Calculated properties

With GGA-PBE, we obtain for B substituting for Ge (next to 4 Ge) in SnGe2 (space group P-3m1) (1 in 16) a length of lattice vector a of 4.217 Å, a c-axis length of 10.43 Å, an average of the 4 shortest interatomic distances from the doping site of 2.229 Å and a relative change in volume per atom of -4.123 %.

Calculations on HfZrNb2W2 (space group Pmma) with DFT-LDA yield a length of lattice vector a of 5.414 Å, a length of lattice vector b of 5.326 Å, a c-axis length of 7.595 Å, a ρ_calc of 12.49 g/cm3, an average nearest-neighbour interatomic distance of 2.819 Å and a Hf–neighbour distance averaged over the 16 closest atoms of 3.179 Å.

With r2SCAN+D3(BJ), we obtain for I substituting for Se (site 2 of 3) in ZrPt2Se6 (space group P-3m1) (1 in 24) a length of lattice vector a of 3.747 Å, a c-axis length of 16.90 Å, an average of the 3 shortest interatomic distances from the doping site of 2.736 Å and a relative change in volume per atom of 1.564 %.

Calculations on As substituting for Se (AsSe) (site 1 of 2) in ordered GaSe0.5S0.5 (space group P3m1) (1 of 8 replaced) with PBE+D3(BJ) yield a length of lattice vector a of 3.722 Å, a c-axis length of 15.22 Å, an average of the 3 shortest interatomic distances from the doping site of 2.401 Å and a relative change in volume per atom of -1.095 %.

With GGA-PBE, we obtain for Ge substituting for Ga (GeGa) in InGaO3 (space group P6_3/mmc) (1 of 6 replaced) a length of lattice vector a of 3.385 Å, a c-axis length of 12.20 Å, an average of the 5 shortest interatomic distances from the doping site of 1.900 Å and a relative change in volume per atom of 1.117 %.

Calculations on Cr substituting for Re (CrRe) in ReFe3 (space group P6_3/mmc) (1 of 6 replaced) with GGA-PBE yield a length of lattice vector a of 5.065 Å, a c-axis length of 4.039 Å, an average of the 12 shortest interatomic distances from the doping site of 2.501 Å and a relative change in volume per atom of -0.984 %.

With GGA-PBE, we obtain for ScAlO3 (space group R32) a length of lattice vector a of 5.105 Å and a c-axis length of 13.70 Å.

Calculations on In2GaSbAs2 (space group P3m1) with GGA-PBE yield a length of lattice vector a of 4.384 Å and a c-axis length of 10.73 Å.

Calculations on Sb substituting for Ge (SbGe) (next to 3 Si and 1 Sn) in SnSi2Ge3 (space group P3m1) (dopant: Sb, 16.7%) with GGA-PBEsol yield a length of lattice vector a of 4.097 Å, a c-axis length of 10.24 Å, an average of the 4 shortest interatomic distances from the doping site of 2.695 Å and a relative change in volume per atom of 4.862 %.

With GGA-PBEsol, we obtain for Nb5Te4 (space group I4/m) a length of lattice vector a of 10.29 Å and a c-axis length of 3.640 Å. Experiment gives it a = 10.231, c = 3.719 Å (diffraction).

Calculations on BaSrPt2Sb6 (space group Amm2) with GGA-PBE yield a length of lattice vector a of 7.490 Å, a length of lattice vector b of 7.474 Å, a c-axis length of 10.09 Å, a ρ_calc of 7.914 g/cm3, an average nearest-neighbour interatomic distance of 2.876 Å and a minimum atomic pair distance r_min of 2.702 Å.

With GGA-PBEsol, we obtain for substitutional Ni (NiCo) in beta-Co (dopant: Ni, 12.5%) a length of lattice vector a of 3.462 Å, an average of the 12 shortest interatomic distances from the doping site of 2.448 Å and a relative change in volume per atom of -0.090 %.

Calculations on BiSbS3 (space group Cm) with PBE+D3(BJ) yield a length of lattice vector a of 14.24 Å, a length of lattice vector b of 3.847 Å, a c-axis length of 8.844 Å, a ρ_calc of 5.870 g/cm3, an average nearest-neighbour interatomic distance of 2.568 Å and a cell angle beta (conventional cell) of 94.13 deg.

With GGA-PBEsol, we obtain for Ag substituting for Zn (AgZn) in ZnSiN2 (space group P3m1) (dopant: Ag, 25%) a length of lattice vector a of 3.026 Å, a c-axis length of 5.398 Å, an average of the 4 shortest interatomic distances from the doping site of 2.133 Å and a relative change in volume per atom of 2.362 %.

With PBE+D3(BJ), we obtain for Cl substituting for Se (ClSe) (next to 3 Mo) in ordered W0.5Mo0.5Se2 (space group P-6m2) (dopant: Cl, 25%) a length of lattice vector a of 3.239 Å, a c-axis length of 12.94 Å, an average of the 3 shortest interatomic distances from the doping site of 2.574 Å and a relative change in volume per atom of -0.751 %.

Calculations on PtCuS2 (space group P4/mmm) with r2SCAN meta-GGA yield a length of lattice vector a of 3.513 Å, a c-axis length of 4.933 Å, a ρ_calc of 8.802 g/cm3, an average nearest-neighbour interatomic distance of 2.467 Å and a S–neighbour distance averaged over the 6 closest atoms of 2.478 Å.

With GGA-PBEsol, we obtain for Nb substituting for Mo (NbMo) (site 1 of 2) in δ-MoN (space group P6_3mc) (1 of 16 replaced) a length of lattice vector a of 5.691 Å, a c-axis length of 5.631 Å, an average of the 6 shortest interatomic distances from the doping site of 2.182 Å and a relative change in volume per atom of 0.427 %.

With GGA-PBEsol, we obtain for Hf5Ga3 (space group P63/mcm) a length of lattice vector a of 7.939 Å and a c-axis length of 5.631 Å. Experimentally, it has a = 7.96, c = 5.678 Å (powder X-ray diffraction).

Calculations on CaFCl (space group P6_3/mmc) with GGA-PBE yield a length of lattice vector a of 3.933 Å, a c-axis length of 8.391 Å, a ρ_calc of 2.793 g/cm3, an average nearest-neighbour interatomic distance of 2.544 Å and a minimum atomic pair distance r_min of 2.271 Å.

Calculations on In substituting for Pb (InPb) in Ta6SnPb (space group Pm-3) (1 of 4 replaced) with GGA-PBEsol yield a length of lattice vector a of 5.281 Å, an average of the 12 shortest interatomic distances from the doping site of 2.932 Å and a relative change in volume per atom of -0.286 %.

Calculations on ScAlN2 (space group Pmmn) with GGA-PBEsol yield a length of lattice vector a of 3.004 Å, a length of lattice vector b of 4.361 Å, a c-axis length of 5.995 Å, a ρ_calc of 4.227 g/cm3, an average nearest-neighbour interatomic distance of 2.074 Å and a minimum atomic pair distance r_min of 2.028 Å.

With DFT-LDA, we obtain for MnFe2Ni (space group P4/mmm) (remark: doubtful) a length of lattice vector a of 2.410 Å, a c-axis length of 6.912 Å, a ρ_calc of 9.319 g/cm3, an average nearest-neighbour interatomic distance of 2.404 Å and a minimum atomic pair distance r_min of 2.402 Å.

Calculations on ordered ZrAs1.25P0.75 (space group Pm) with DFT-LDA yield a length of lattice vector a of 6.614 Å, a length of lattice vector b of 3.583 Å, a c-axis length of 8.882 Å and a cell angle beta (conventional cell) of 90.28 deg.

With GGA-PBE, we obtain for As substituting for O (AsO) (6-fold site) in A-type Y2O3 ((0001)-oriented, in-plane biaxial strain of +1%, 1 of 18 sites doped) a length of lattice vector a of 3.705 Å, a c-axis length of 6.047 Å, an average of the 6 shortest interatomic distances from the doping site of 2.787 Å and a relative change in volume per atom of 3.594 %.